Simulation summary

We ran MACE-MPA-0 (machine-learned potential) on Au4Al5Ga3 in P-42m (P-42m order with 58% unlike pairs) and found that its bulk modulus is 91 GPa.

When trigonal mercury selenide in P3_221 is calculated with DFT (PBE) (remark: doubtful), the static dielectric constant is 16.9. Experiment gives HgSe (F-43m) a static permittivity of 25.6.

When a freestanding sheet of MoWSe4 is calculated with DFT (PBEsol), the calculated smallest direct gap is 1.554 eV.

When monoclinic Si2GeO6 in C2 is calculated with DFT (PBEsol), the shortest distance from Ge to its first shell of neighbours is 1.758 Å and the longest distance from Ge to its first shell of neighbours is 1.760 Å.